## rock-salt mercury selenide (space group Fm$\bar{3}$m, cubic)
r2SCAN results
formation energy: -0.12 eV per atom
experiment: HgSe (F-43m): formation enthalpy -43.3 kJ/mol

## CsHf3Bi4Te (space group P6/mmm)
r2SCAN results
formation energy: -0.43 eV per atom

## BaSrCuO$_3$ (space group Imm2, orthorhombic)
r2SCAN+U results
formation energy: -2.28 eV per atom

## Co$_2$FeSi (space group Fm$\bar{3}$m, cubic)
r2SCAN results
formation energy: -0.42 eV per atom
experiment: formation enthalpy -154 kJ/mol (powder, 298 K, high-temperature direct synthesis calorimetry)

## TlSbS2 (space group P21/c)
r2SCAN results
formation energy: -0.39 eV per atom

## germanium telluride (GeTe) (space group P2$_1$3, cubic)
r2SCAN results
formation energy: 0.00 eV per atom
experiment: GeTe (R3m): formation enthalpy -7.8 kcal/mol (298 K)

## Sr$_3$Hg$_3$Sb$_4$ (space group I$\bar{4}$3d, cubic)
r2SCAN results
formation energy: -0.71 eV per atom

## AlSiHSe (space group P$\bar{3}$m1, trigonal)
r2SCAN+rVV10 results
formation energy: -0.38 eV per atom